Q: What does r2SCAN+rVV10 give for PbTiO3 (Fd-3m)?
A: The volume is 13.3 Å³/atom.
As measured, PbTiO3 (P4mm) has a volume of 12.67 Å³/atom (158 K, diffraction).

Q: What does r2SCAN+rVV10 give for PtIBr (Pc)?
A: The density is 7.85 g/cm³, the energy above competing phases is 47 meV/atom and the cohesive energy is 3.21 eV/atom.

Q: What does r2SCAN+U give for Cs₂NaVF₆ (R-3m)?
A: The density is 4.38 g/cm³ and the energy above competing phases is -28 meV/atom.

Q: What does HSE06 give for Pb2O3 (R3c)?
A: The calculated band gap is 1.22 eV.